Relaxed structures from a DFT study of Gd on Si's site in ZrSiO4 (I41/amd)

They can include metastable forms and reference structures, such as a clean host or a free molecule. Learned potentials proposed many of the starting structures, and made any amorphous part.

A periodic cell (GdO64Si15Zr16, atomic moments summing to 1 μB), relaxed in r2SCAN with forces of up to 0.16 eV/Å left:
96
Lattice="6.6226 -6.6226 5.988 6.6226 6.6226 5.988 -6.6226 -6.6226 5.988" pbc="T T T"
O -1.211 -1.617 2.656
O 1.235 -1.589 2.712
Si -0.013 -1.64 3.747
O 1.452 1.2 3.784
Zr 3.469 1.614 3.857
O 3.322 -2.896 4.188
O 3.423 -0.466 4.161
O -0.008 -2.894 4.789
O -0.118 -0.498 4.899
Zr 0.004 -4.966 5.238
Si 3.305 -1.662 5.237
O 4.468 -5.082 5.577
O 2.073 -4.975 5.689
O -4.575 -4.911 5.712
O -2.104 -4.931 5.691
O 4.588 1.64 5.714
O 2.116 1.709 5.821
O 2.071 -1.643 6.285
O 4.499 -1.55 6.316
Zr 6.578 -1.516 6.618
Si -3.322 -4.992 6.746
Si 3.327 -4.98 6.731
O 6.16 -3.528 6.718
Zr -0.016 -1.689 6.723
Zr 6.623 5.09 6.714
Si 3.376 1.664 6.808
O 6.656 -6.155 6.967
O 0.012 -6.189 7.139
O 0.019 -3.761 7.139
O 6.653 0.489 7.18
O 6.642 2.929 7.176
O -3.287 -6.21 7.805
O 3.357 -6.179 7.82
O 3.376 -3.733 7.765
O -3.529 -3.815 7.876
O 3.352 0.441 7.866
O 3.398 2.892 7.857
Zr -3.312 -8.29 8.234
Zr 3.336 -8.254 8.23
Si 0.072 -4.974 8.218
Gd 7.136 -4.481 8.227
Zr 3.301 -1.659 8.232
Si 6.616 1.719 8.244
O -1.212 -8.235 8.597
O 1.239 -8.192 8.608
O 7.774 -1.889 8.59
O -1.247 -1.729 8.639
O 1.21 -1.695 8.622
O 5.376 -1.623 8.663
O -1.157 -4.941 9.283
O 1.28 -4.95 9.287
O 5.4 1.664 9.322
O 7.828 1.674 9.325
O 5.446 -4.926 9.495
Si 0.01 -8.216 9.656
Zr 3.443 -4.965 9.745
Si -0.009 -1.69 9.687
Si 6.597 -1.67 9.718
Zr 9.9 1.638 9.744
Zr 3.307 1.669 9.753
O 3.303 -2.867 10.143
O 9.857 -0.485 10.115
O 3.293 -9.489 10.152
O 3.332 -7.054 10.178
O 9.946 -2.909 10.167
O 3.279 -0.419 10.185
O 0.047 -9.47 10.648
O -0.017 -0.444 10.696
O -0.012 -7.003 10.751
O 0.009 -2.87 10.793
O 6.673 -2.912 10.766
O 6.664 -0.447 10.769
Zr -0.068 -11.62 11.14
Si 3.292 -8.283 11.23
Zr 0.075 -4.897 11.226
Si 3.306 -1.66 11.227
Si 9.93 -1.676 11.223
Zr 6.588 -5.027 11.313
O 2.1 -4.957 11.657
O 4.523 -4.987 11.754
O 4.482 -8.354 12.338
O 2.06 -8.27 12.287
O 2.101 -1.668 12.312
O 4.547 -1.681 12.269
O 8.725 -1.674 12.301
O 11.159 -1.639 12.273
Zr 6.639 -1.659 12.698
Si 3.277 -4.976 12.765
O 6.61 -6.217 13.19
O 6.618 -3.741 13.166
O 3.236 -6.214 13.813
O 3.275 -3.758 13.831
Zr 3.299 -8.291 14.222
Si 6.622 -4.969 14.222
O 5.371 -4.982 15.251
O 7.848 -4.97 15.279
